First-principles data

According to PET-OMat-S (machine-learned potential), HfZr2NbN4 (I4/mmm) has a volume per atom of 11.7 Å³/atom.
At the HSE06 level, SrCaAuCu (Amm2) shows a calculated E_gap of 0.00 eV.
At the LDA level, TiWGe4 (F222) shows a volume per atom of 14.9 Å³/atom.
According to MACE-MPA-0 (machine-learned potential), Rb4RhO4 (C2/m) has a volume per atom of 22.4 Å³/atom.
At the rVV10 level, Sc4Se3SCl4 (Fmm2) shows a volume per atom of 24.6 Å³/atom.
At the SCAN+rVV10 level, NbVAu8 (Cmmm) shows a magnetic moment of 0.10 μB/atom.
At the SevenNet-0 (machine-learned potential) level, Sc3NbN4 (Cmmm) shows a volume per atom of 11.2 Å³/atom.
At the r2SCAN level, Na2SrSnBr6 (R3) (on the lattice of Na2CaSnBr6) shows a wavenumber of the lowest-lying optical phonon at the Brillouin zone centre (negative if imaginary) of 44.09 cm⁻¹, an average electronic part of the relative permittivity of 3.436, a direction-averaged n(0) of 1.854 and a birefringence Δn (n_e − n_o) of -0.009.
At the r2SCAN+D3(BJ) level, 1T-VS2 (P-3m1) shows a wavenumber of the lowest-lying optical phonon at the Brillouin zone centre (negative if imaginary) of 137.5 cm⁻¹.
According to Stillinger-Weber (force field), ZnHg3Se4 (Amm2) has a Γ-point frequency of the computational cell's topmost phonon branch of 319.9 cm⁻¹ and an excess enthalpy over a mechanical mixture of P42/mnm HgSe and P42/mnm ZnSe of 7.603 meV per atom.
At the r2SCAN level, Mg3RhCu2 (P-3m1) shows a bulk resistivity at room temperature of 7.3 μΩ·cm.
According to vdW-DF3-opt2, Ba2AuO4 (I4/mmm) has a density of states N(E) averaged over approximately E_F ± 0.2 eV of 0.094 states/eV per atom.
At the GFN1-xTB (tight binding) level, fluorite-type CoSi2 (Fm-3m) (+1% biaxial strain in the (111) plane) shows a volume per atom of 13.8 Å³/atom. Experimentally, unstrained CoSi2 (Fm-3m) has a volume of 12.87 Å³/atom (diffraction).
According to HSE06, Zr5Ru3 (P4/mmm) (under uniaxial strain of -2.25% in the [110] direction) has a density of states N(E) averaged over approximately E_F ± 0.2 eV of 0.518 states/eV per atom, an energy relative to the unstrained structure of 5.286 meV per atom and a uniaxial tensile stress (negative in compression) of -4.161 GPa.
According to PBEsol, Cu2CdVS2Se2 (Fmm2) has a formation energy per atom of -0.45 eV atom⁻¹.
At the HSE06 level, BeZnS2 (I-42d) shows a calculated minimum direct energy gap of 4.168 eV.
At the r2SCAN level, MgHgS2 (P3m1) (+0.75% uniaxial strain along [1-100]) shows a calculated minimum direct energy gap of 0.921 eV.
At the GW (G0W0@r2SCAN) level, CsKRb2Mg4P4 (I4mm) (biaxially strained by -1% in the (100) plane) shows a calculated minimum direct energy gap of 2.824 eV.
According to EV93, CsLiTe (Pnma) has an electron band mass of 0.34 m_0.
According to PBEsol, Zn8S6TeSe (Pm) has a formation energy per atom of -0.73 eV atom⁻¹.
According to r2SCAN, GaB2N2P (I-4m2) (at 6 GPa) has a cell parameter a of 2.962 Å, a cell parameter along the c axis of 12.84 Å, a calculated density of 4.431 g/cc, a mean nearest-neighbor separation of 1.765 Å, a shortest N–neighbor distance in the first coordination shell of 1.698 Å and a longest center-to-vertex distance in the N coordination polyhedron of 1.908 Å.
At the LDA level, Cu2Al (P-3m1) shows a density of states N(E) averaged over approximately E_F ± 0.2 eV of 0.221 states/eV per atom.
According to optB88-vdW, NiAu2Zn (Fm-3m) has a wavenumber of the lowest-lying optical phonon at the Brillouin zone centre (negative if imaginary) of 114.1 cm⁻¹.
At the r2SCAN level, K2InBiCl6 (R3) (sheared by +3.38% between the [11-20] and [0001] axes) shows an energy relative to the unstrained structure of 0.817 meV per atom and a shearing stress (τ) of 0.227 GPa.
According to HSE06, CoNiSn4 (R-3m) has a formation energy per atom of -0.05 eV atom⁻¹.
According to GW (G0W0@HSE06), Al5AsSb4 (I-4) has a calculated E_gap of 1.90 eV.
At the HSE06 level, Ta2Nb2Co4Si3Ge (I-42m) shows a Γ-point frequency of the computational cell's topmost phonon branch of 381.8 cm⁻¹ and an excess enthalpy over a mechanical mixture of P-4m2 TaNbCo2Si2 and P-4m2 TaNbCo2Ge2 of -0.713 meV per atom.
At the HSE06 level, B2PAs (P-4m2) (+1.5% biaxial strain in the (100) plane) shows a cell parameter along the c axis of 4.720 Å, a calculated density of 4.112 g/cc, a mean nearest-neighbor separation of 2.009 Å, a shortest As–neighbor distance in the first coordination shell of 2.056 Å, a longest center-to-vertex distance in the As coordination polyhedron of 2.072 Å and an ε_zz (z normal to the (100) plane) of -0.349 %.
According to vdW-DF, K2HgSe (Fm-3m) has a G_H of 11.19 GPa, a Hill-averaged Young's modulus of 29.35 GPa, a C11 of 36.19 GPa, a C12 of 20.79 GPa and a C44 of 14.38 GPa.
At the MS2 level, VP (P-6m2) shows a volume per atom of 13.3 Å³/atom. When VP (P63/mmc) is measured, the volume is 13.62 Å³/atom (diffraction).
At the LDA level, CsMgI3 (P63/mmc) shows a volume per atom of 36.3 Å³/atom.
At the HSE06 level, LaTlOSe2 (Aem2) (with the lattice vectors of LaInOSe2) shows a calculated minimum direct energy gap of 1.505 eV.